Compound  Symmetry  Case  Functional  Remark  Atomic volume [Å3/atom]  expt.
SrPb2Br5Cl  Cm  -  PET-OMAD-S (machine-learned potential)  -  33.6  -
La2Ni2SiAs  No. 187  -  r²SCAN  -  20.6  -
MgZr2Rh  No. 99  pressurized to 6 GPa  CHGNet 0.3.0 (machine-learned potential)  -  18.8  -
InSnSb2  No. 65  -  PET-MAD-S 1.6 (machine-learned potential)  -  28.6  -
Mn2CoSn  F-43m  +1% biaxial strain in the (111) plane  HSE06  -  15.4  -
W2CrSe4Te2  No. 156  -  r2SCAN+rVV10  not the ground state; doubtful  22.4  -
Co6ZnGaSi4  No. 191  -  PET-OMat-S (machine-learned potential)  -  13.0  -
KNa2AsS4  No. 121  -  LDA  -  24.0  -
Cs2GeF2Cl4  No. 139  biaxial ε∥ = +1%, (001) plane  PBEsol  -  28.0  -
BaTa2F6  P-31m  -  TM  -  14.8  -
In2Ga4As3Sb3  No. 156  -  r2SCANh  -  27.4  -
NaSnP  No. 156  -  r²SCAN  -  25.7  -
Cs2KInBr4  No. 10  pressurized to 1.5 GPa  PET-OMAD-S (machine-learned potential)  -  36.9  -
MgCdZn4Se2Te4  No. 21  -  r²SCAN  -  28.3  -
Lu3AlN  Pm-3m  -  PET-OMAD-S (machine-learned potential)  -  19.4  -
NiCu2Al4  No. 139  -  r²SCAN  -  13.8  -
N2S3O  No. 9  -  r2SCAN+D3(BJ)  -  18.3  -
ZrS  No. 129  biaxial ε∥ = +0.8%, (110) plane  TM  -  17.9  unstrained ZrS (P4/nmm): volume 19.88 Å³/atom (diffraction)
Rb2CdF6  No. 225  -  PET-MAD-S 1.6 (machine-learned potential)  -  17.9  -
Ga2Al4N3As3  No. 8  -0.8% uniaxial strain parallel to [100]  PBEsol  -  16.0  -
ZrTaRu2  P4/mmm  -  PBEsol  -  16.2  -
Zr2VGaN  No. 36  -  optPBE-vdW  -  15.6  -
Sr3CaSe8  P2  -  AM05  -  27.8  -
Ti4In  No. 71  -  HSE12  -  18.0  -